Calculated properties

r²SCAN run on Zn6MoWN8 (Pm, monoclinic), +0.5% biaxial strain in the (010) plane finished: volume = 12 Å³/atom
rSCAN run on HfTiSi2O8 (I-4m2, tetragonal), +1.2% biaxial strain in the (001) plane finished: theoretical band gap = 2.8 eV
GGA-PBEsol run on MnP-type nickel monosilicide finished: lattice constant a = 5.081 Å, lattice constant b = 3.376 Å, lattice constant c = 5.506 Å, density = 6.103 g/cm³, mean distance to the nearest neighbour = 2.264 Å, shortest distance from Si to its first shell of neighbours = 2.264 Å; vs observed: a = 5.18, b = 3.34, c = 5.62 Å (diffraction, on the paper's own axes), density 5.86 g/cm³ (B31 (MnP type))
PET-OMAD-S (machine-learned potential) run on GeSc2Te4 (Cccm, orthorhombic) finished: volume = 28 Å³/atom